PbF2 (Fm-3m), biaxially strained by +1.5% in the (111) plane | LDA | mean atomic volume 16.4 Å³/atom; vs expt.: unstrained PbF2 (Fm-3m): volume 17.46 Å³/atom (diffraction)
VTiO4 (Cmmm), biaxially strained by +2.4% in the (100) plane | PET-OMat-S (machine-learned potential) | mean atomic volume 10.9 Å³/atom
AlGa2N2P (P3m1), biaxially strained by +0.75% in the (0001) plane | PET-MAD-S 1.6 (machine-learned potential) | mean atomic volume 13.8 Å³/atom
MoZr3N4 (Cmmm), at 12 GPa | PBE+rVV10L | electronic density of states near the Fermi level (within about 0.2 eV) 0.307 states/eV per atom
AlBP2 (P3m1) | HSE06@PBE | calculated bandgap 1.09 eV
W4Ti3 (Fmmm), uniaxially strained by +0.8% along [001] | EAM (force field) | mean atomic volume 16.7 Å³/atom
TaNbO5 (Cmcm) | vdW-DF-cx | formation enthalpy -2.71 eV per atom
Ta2Ti2Si3Ge (Pmm2), (001)-plane biaxial strain: +3.6%, cell clamped out of plane | PBE | electronic density of states near the Fermi level (within about 0.2 eV) 0.573 states/eV per atom
B4SbAs2P (P-42m) | PBE | hole effective mass mh* harmonically averaged over directions 0.245 m_0 | arithmetic mean of the Voigt and Reuss shear moduli 116.4 GPa | E_VRH 267.5 GPa | elastic constant C11 252.7 GPa | elastic constant C12 64.05 GPa
Ta3W2C5 (R-3m), +3% biaxial strain in the (0001) plane, other dimensions held | PET-MAD-S 1.6 (machine-learned potential) | elastic strain energy 37.20 meV atom⁻¹ | half-trace of the in-plane stress tensor (compression negative) 17.68 GPa
Mg4S2SeTe (P3m1), -1.5% biaxial strain in the (0001) plane | PBE | lattice parameter along the a axis 4.152 Å | unit cell dimension c 13.97 Å | density ρ 2.928 g/cc | average nearest-neighbor distance ⟨dNN⟩ 2.518 Å | shortest center-to-vertex distance in the Te coordination polyhedron 2.706 Å | first-shell Te bond distance (max.) 2.801 Å
ordered SnSe1.25S0.75 (Cm), biaxially strained by -1% in the (010) plane | r2SCAN | elastic strain energy 1.635 meV atom⁻¹ | half-trace of the in-plane stress tensor (compression negative) -0.936 GPa